Computed values

[HSEsol] Sr2ThSe4 (Cmmm): theoretical band gap = 2.95 eV
[HSE06] Ca2AlSbO6 (P21/c): theoretical band gap = 5.14 eV
[HSE06] AuTe2I (Pmma): theoretical band gap = 0.00 eV
[HSE06] RbKMg2F6 (Fm-3m): theoretical band gap = 9.45 eV
[HSE06] potassium hexafluorophosphate (R-3): theoretical band gap = 9.70 eV
[DD-r2SCANH with spin-orbit coupling] zinc thioaluminate (I-4): theoretical band gap = 4.98 eV [experiment: ZnAl2S4 (spinel, Fd-3m): band gap 3.42 eV]
[r2SCAN] Co3FeS8 (R-3): theoretical band gap = 0.00 eV
[r2SCAN+U] Co2UO6 (P-31m): theoretical band gap = 1.40 eV
[HSE06] Li3TaO4 (P2/c): theoretical band gap = 6.13 eV [experiment: Li3TaO4 (alloy, Fm-3m): band gap 4.65 eV]
[PBE] Ca6Cu2Sn7 (C2/m): theoretical band gap = 0.00 eV
[HSE06] cubic barium zirconate (Pm-3m): theoretical band gap = 4.71 eV [experiment: band gap 4.97 eV (powder, 295 K, diffuse reflectance)]
[r2SCAN+rVV10] bismuth oxide (Pnma): theoretical band gap = 2.26 eV [experiment: Bi2O3 (P21/c): band gap 2.8 eV (approximate)]